Computed values

| compound | symmetry | system | functional | remark | result | experimental value |
|---|---|---|---|---|---|---|
| PdCo₂Si₆ | P-3m1, trigonal | ε_biax = -4.5% in the (10-10) plane | GGA-PBEsol | - | density of states within about 0.2 eV of the Fermi energy 0.243 states/eV per atom | - |
| CO₂ | C222₁, orthorhombic | - | GGA-PBE | doubtful | electron band mass 1.95 m_e | - |
| layered LiMoO₂ | R-3m, rhombohedral | - | GGA-PBE | - | density of states at the Fermi level 0.235 states/eV per atom; average Fermi velocity 7.431 10⁵ m/s | - |
| MnSe | R-3m, rhombohedral | - | r2SCAN meta-GGA | - | largest on-site spin moment 4.302 μ_B | - |
| TaCl2I2 | Immm | +4.5% shear strain between [010] and [100] | r2SCAN+rVV10 | - | calculated smallest valence-to-conduction band gap at the same k-point 1.361 eV | - |
| AgF2 | Fm-3m | - | DFT-LDA | - | calculated band gap Eg 0.00 eV | AgF2 (alpha-AgF2, Pbca): band gap = 2.2 eV (ceramic, spectroscopic ellipsometry) |
| AgI | F-43m, cubic | - | DFT-LDA | doubtful: it includes the strain energy of another functional's geometry | relative energy vs. the P63mc polymorph 15.27 meV per atom | - |
| Cu₂CdGeO₄ | P-3m1, trigonal | - | LDA+U | - | calculated band gap Eg 0.00 eV | - |
| L12 Fe₃Pt | Pm-3m, cubic | uniaxially strained by +2% along [001], zero transverse strain | PET-OMat-S (machine-learned potential) | - | strain energy Es 2.714 meV per atom; tension-positive uniaxial stress 3.444 GPa | - |
| Al2PBi | P3m1 | +1.6% biaxial strain in the (11-20) plane | GGA-PBEsol | - | a-axis lattice constant 4.198 Å; unit-cell parameter c 20.90 Å; theoretical density 4.654 g/cc; average nearest-neighbor distance 2.498 Å; shortest bond length from P to its first coordination sphere 2.384 Å; maximum first-shell P–neighbour separation r_max 2.523 Å | - |
| Ba2PbZrO6 | P4/mmm | - | GGA-PBE | doubtful: it includes the strain energy of another functional's geometry | enthalpy of formation -2.48 eV/atom | - |
| ordered Ba₀.₅Ca₀.₅HfO₃ | Fm-3m, cubic | - | DFT-LDA | - | V/N 13.6 Å³ per atom | - |
| CuFeRh₂F₁₂ | P-1, triclinic | - | GGA-PBE | - | a-axis lattice constant 5.118 Å; unit cell dimension b 5.426 Å; unit-cell parameter c 8.849 Å; theoretical density 4.455 g/cc; average nearest-neighbor distance 1.956 Å | - |
| Ir2RuPtSi8 | Pmm2 | - | PET-OMat-S (machine-learned potential) | - | V/N 15.7 Å³ per atom | - |
| Sc₂ZnGeO₆ | P-6m2, hexagonal | - | HSE06 hybrid DFT | - | calculated band gap Eg 1.45 eV | - |
| ordered AlP₀.₃₇₅As₀.₆₂₅ | Amm2, orthorhombic | - | SCAN | - | electron band mass 0.31 m_e | - |